Calculated properties

Task: estimate the DFT-LDA result for Pb2Se2VO8Cl (space group P21) (at 4 GPa).
Answer: average electron effective mass 1.97 mₑ

Q: What does DFT (PBE) give for a 2D slab of VReS4 (uniaxial ε = +4.5% along the shortest lattice translation)?
A: The ΔE vs. the undeformed cell is 18.81 meV per atom and the 2D uniaxial stress σ (positive in tension) is 4.596 N/m.

Task: estimate the r2SCAN meta-GGA result for GeHf3O8 (space group P312, trigonal).
Answer: average electron effective mass 0.68 mₑ

Task: estimate the HSE06@PBE result for ordered Mg0.5Zn0.5O (space group P4/mmm, tetragonal) (+3% biaxial strain in (001), no Poisson relaxation).
Answer: calculated lowest direct band-gap energy E_dir 3.684 eV
Experiment gives Mg0.5Zn0.5O (alloy, P63mc) a band gap of 4.5 eV (film).

Q: What does DFT (PBE) give for sinoite (Si2N2O) (+4.5% shear deformation between [001] and [100])?
A: The ⟨dNN⟩ is 1.677 Å, the shortest O–X distance (X in the first shell) is 1.639 Å and the longest O bond length in the first coordination shell is 1.641 Å.

Q: What does PET-MAD-S 1.6 (machine-learned potential) give for Ag2PbGeS4 (space group Ama2, orthorhombic)?
A: The ΔE relative to the I-4 configuration is 60.38 meV per atom.

Q: What does r2SCAN meta-GGA give for LuLaRu6Si4 (space group P6/mmm, hexagonal) ((0001) plane strained biaxially by -2%)?
A: The average DOS within approximately ±0.4 eV of the Fermi level is 0.761 states/eV per atom and the average in-plane stress (σxx + σyy)/2 (tensile > 0) is -6.492 GPa.

Q: What does DFT (PBE) give for Ti3AlC2 (space group P63/mmc) (+3% uniaxial strain along [11-20], other dimensions held)?
A: The ⟨dNN⟩ is 2.238 Å, the shortest C–X distance (X in the first shell) is 2.076 Å and the longest C bond length in the first coordination shell is 2.232 Å.

Task: estimate the vdW-DF2 result for rock-salt SnP (space group Fm-3m).
Answer: average DOS within approximately ±0.2 eV of the Fermi level 0.402 states/eV per atom

Task: estimate the DFT (PBEsol) result for IrCuAl2 (space group P4/mmm, tetragonal).
Answer: C13 161.1 GPa, C33 265.5 GPa, C44 120.0 GPa, Voigt-Reuss-Hill Poisson ratio ν_VRH 0.378, polycrystalline longitudinal sound velocity 5.115 km/s and transverse sound velocity vt of the polycrystalline aggregate 2.267 km/s

Task: estimate the DFT (PBE) result for HgPbSSe (space group P3m1) (remark: without LO-TO splitting).
Answer: highest-frequency Γ mode without LO–TO splitting 231 cm^-1

Task: estimate the DFT (PBE) result for AlAsO4 (space group I-4, tetragonal).
Answer: bulk elastic modulus 24 GPa
In experiments on AlAsO4 (low-quartz type, P3121), the bulk modulus is 36 GPa (single crystal, single-crystal X-ray diffraction in diamond-anvil cell).

Task: estimate the r2SCAN meta-GGA result for Mn2CoNi (space group Pmmm, orthorhombic).
Answer: magnetization M 0.34 μ_B/atom

Q: What does SevenNet-0 (machine-learned potential) give for Co7Ge4 (space group P-6m2, hexagonal) ((0001) plane strained biaxially by +0.5%)?
A: The mean atomic volume is 12.5 A^3/atom.

Q: What does DFT (PBEsol) give for WMnCo2P2 (space group Pmn21)?
A: The formation energy from the elements is -0.61 eV/atom.

Task: estimate the DFT (PBE) result for ordered PbS0.5Se0.5 (space group R-3m, rhombohedral).
Answer: lowest zone-center optical phonon frequency (negative if imaginary) 29.20 cm^-1

Task: estimate the rSCAN result for SnSi2CO8 (space group C2) (remark: doubtful: it includes the strain energy of another functional's geometry).
Answer: formation energy from the elements -2.03 eV/atom

Q: What does MACE-MPA-0 (machine-learned potential) give for Zn6MoWN8 (space group Pm) (+1% biaxial strain in the (010) plane)?
A: The ΔE vs. the undeformed cell is 1.757 meV per atom and the average in-plane stress (σxx + σyy)/2 (tensile > 0) is 2.225 GPa.

Task: estimate the SevenNet-0 (machine-learned potential) result for Hf2GeO6 (space group Immm).
Answer: mean atomic volume 10.4 A^3/atom

Q: What does SevenNet-0 (machine-learned potential) give for EuSrSe2 (space group P4/mmm)?
A: The mean atomic volume is 30.4 A^3/atom.

Q: What does DFT (PBE) give for Ga2AlBAs4 (space group P3m1)?
A: The mean atomic volume is 21.2 A^3/atom.

Q: What does DFT (PBE) give for cubic perovskite PbSnO3 (space group Pm-3m, cubic) (remark: without LO-TO splitting)?
A: The highest-frequency Γ mode without LO–TO splitting is 636 cm^-1.

Task: estimate the CHGNet 0.3.0 (machine-learned potential) result for Sr2TiNbO6 (space group P4/mmm, tetragonal) ((100) plane strained biaxially by +0.8%).
Answer: mean atomic volume 13.2 A^3/atom

Task: estimate the PET-OMat-S (machine-learned potential) result for Nb4VN5 (space group P-6m2) (+2% biaxial strain in the (0001) plane).
Answer: mean atomic volume 11.0 A^3/atom